Calculations on hexagonal B$_6$N$_5$As (P$\bar{6}$2m) with DFT (r2SCAN) yield a theoretical bandgap of 1.17 eV.
Calculations on rhombohedral ordered HgS$_{0.5}$Te$_{0.5}$ (R3m) with DFT (LDA) yield an electronic density of states near the Fermi level (within about 0.2 eV) of 0.084 states/eV per atom.
With PET-OMAD-S (machine-learned potential), we obtain for AlGa3As4 (Cm) (Cm order with 46% unlike pairs) a cell volume per atom of 22.8 A^3/atom.
Calculations on a sheet of BiSb3Te6 with hybrid DFT (HSE06) yield a theoretical bandgap of 1.09 eV.
Calculations on Zr2Si3C4Ge (P3m1) with DFT (PBE) yield an electronic density of states near the Fermi level (within about 0.2 eV) of 0.172 states/eV per atom.
Calculations on SrCo2HfO6 (R-3c) with PBE+U yield a cell volume per atom of 14.7 A^3/atom.
Calculations on TiV2MoN4 (P-3m1) (P-3m1 order with 18% unlike pairs) with GFN1-xTB (tight binding) yield a total energy with respect to the P3m1 configuration with 9% unlike-atom pairs of 75.52 meV atom⁻¹.
With hybrid DFT (HSE06), we obtain for ScPbPI2 (No. 187) (on the lattice of YPbPI2) a theoretical bandgap of 1.66 eV.
Calculations on orthorhombic Al$_3$As$_2$Sb (Imm2) ((001) plane strained biaxially by +2%) with DFT (PBEsol) yield a lowest Γ-point phonon frequency excluding acoustic modes (imaginary reported as negative) of 74.20 cm^-1.
With DFT (PBE), we obtain for tetragonal Pt$_3$Fe intermetallic (P4/mmm) ((001) plane strained biaxially by +2.4%) a cell volume per atom of 15.1 A^3/atom. As measured, unstrained Pt3Fe (Pm-3m) has a volume of 14.42 Å³/atom (diffraction).
Calculations on cubic ordered Cd$_{0.75}$Zn$_{0.25}$S (P$\bar{4}$3m) (constrained to the Cd$_3$ZnSe$_4$ lattice) with DFT (PBEsol) yield a Voigt–Reuss–Hill shear modulus of 21.81 GPa, a Young's modulus (Voigt–Reuss–Hill average) of 53.70 GPa, an elastic stiffness coefficient c$_{11}$ of 52.78 GPa, an elastic stiffness coefficient c$_{12}$ of 23.51 GPa and an elastic stiffness coefficient c$_{44}$ of 28.50 GPa.
Calculations on Mn2FePtZn4 (Pmmm) (+2% uniaxial strain along [100]) with DFT (PBEsol) yield a lattice parameter a of 2.758 Å, a b-axis lattice constant of 5.346 Å, a cell length c of 7.130 Å, a calculated density of 9.831 g/cc, an average nearest-neighbour interatomic distance of 2.602 Å and a minimum first-shell distance around Pt of 2.655 Å.
Calculations on rhombohedral PbLaAl$_2$O$_6$ (lead lanthanum aluminum oxide) (R32) with AM05 yield an electronic density of states near the Fermi level (within about 0.2 eV) of 0.245 states/eV per atom.
With PET-OMat-S (machine-learned potential), we obtain for trigonal AuCuSn$_2$ intermetallic (P$\bar{3}$m1) (+1.2% [0001] uniaxial strain) a ΔE vs. the undeformed cell of 1.010 meV atom⁻¹ and an axial stress under uniaxial loading (tensile positive) of 0.936 GPa.
With SCAN, we obtain for tetragonal Pd$_2$Ag$_3$ intermetallic (P4/mmm) an electronic density of states near the Fermi level (within about 0.2 eV) of 0.265 states/eV per atom.
With DFT (PBEsol), we obtain for SnGeSi2O8 (Pm) (-2% biaxial strain in the (001) plane) a largest O–ligand distance in the first coordination shell of 2.090 Å and an out-of-plane strain normal to (001) of 2.126 %.